Simulation summary

formula & space group & functional & remark & volume [Å³/atom] & lab value \\
\hline
Pd2CrV5 & P-4m2 & r2SCAN & doubtful & 13.8 & - \\
ordered Mg0.75Zn0.25Se & I-42m & AM05 & - & 26.2 & - \\
Bi3Mg3Ga2 & Fmmm & r2SCAN & - & 24.8 & - \\
GaAuZr & Pnma & PBEsol & - & 17.6 & - \\
ordered Ga0.75Al0.25P0.5Sb0.375As0.125 & Cm & HSE06 & - & 23.7 & - \\
La3ZnIn2 & P-3m1 & r2SCAN & - & 29.8 & - \\
MoTi3 & Fm-3m & PET-OMat-S (machine-learned potential) & - & 16.4 & - \\
Ga4CuCo5 & P4/mmm & PBEsol & - & 11.3 & - \\
Zn2YBaGe2 & P-3m1 & PET-OMat-S (machine-learned potential) & - & 24.1 & - \\
Pd6ScGe2 & P-62m & r2SCAN & - & 15.4 & - \\
ordered Be2Hf0.5Zr0.5 & C2/m & r2SCAN & - & 13.3 & - \\
Pt5PdYb2 & I4/mmm & PBEsol & - & 16.5 & - \\
Hg2CuBSeS3 & P1 & r2SCAN & - & 20.0 & - \\
Cu2PdTi2 & P4/nmm & PBEsol & - & 13.9 & - \\
ordered Ba0.5Sr1.5SH2 & Cm & PBEsol & - & 21.5 & - \\
platinum & - & MACE-MPA-0 (machine-learned potential) & - & 15.7 & volume = 15.08 Å³/atom (diffraction) \\
Cd5STeSe3 & Pm & Stillinger-Weber (force field) & - & 28.3 & - \\
Mn2Rb3Br7 & I4/mmm & PBEsol & not the ground state & 31.6 & - \\
Cd2ZnSe3 & Imm2 & r2SCAN & - & 26.6 & - \\
Ga3Ni2Co2Hf & P-4m2 & TM & - & 12.5 & - \\
SnPdS4 & P-1 & rev-vdW-DF2 & - & 20.5 & - \\
Al3Co3Ru3Zr2Hf & Imm2 & PET-OMat-S (machine-learned potential) & - & 14.7 & - \\
Bi4Se3SCl4 & Pm & r2SCAN+D3(BJ) & - & 27.6 & - \\
CaPt2AlGe & P4/nmm & PBEsol & - & 18.2 & - \\